DFT results

| crystal | symmetry | system | functional | V/N [A^3/atom] | lab value |
|---|---|---|---|---|---|
| MoZrN2 | P63/mmc | - | LAK | 11 | - |
| ordered In0.5Ga0.5P0.5As0.5 | Pmn21 | -2% biaxial strain in the (001) plane | PET-MAD-S 1.6+D3(BJ) (machine-learned potential) | 23 | - |
| Sn3Si2C3 | P3m1 | - | GGA-PBEsol | 18 | - |
| TiReS2Se2 | P-6m2 | - | rev-vdW-DF2 | 20 | - |
| ScNbO4 | P-4m2 | at 20 GPa | LAK | 10 | - |
| WSe3 | P4/mbm | +0.75% biaxial strain in the (001) plane | PBE+D3(BJ) | 34 | - |
| MnCuZnAl | P4mm | at 4 GPa | GGA-PBE | 13 | - |
| Na2BiSbO6 | R3 | - | MACE-MPA-0 (machine-learned potential) | 13 | - |
| wurtzite InN | P63mc | at 3 GPa | GFN1-xTB (tight binding) | 17 | InN (P63mc) at ambient pressure: volume = 15.39 Å³/atom (diffraction) |
| PbTiO3 | R3m | - | GGA-PBEsol | 12 | PbTiO3 (P4mm): volume = 12.66 Å³/atom (90 K, diffraction) |
| SnCdS2 | Cm | - | PBE+D3(BJ) | 22 | - |
| body-centered cubic Nb | - | - | MACE-MPA-0 (machine-learned potential) | 18 | volume = 18.07 Å³/atom (diffraction) |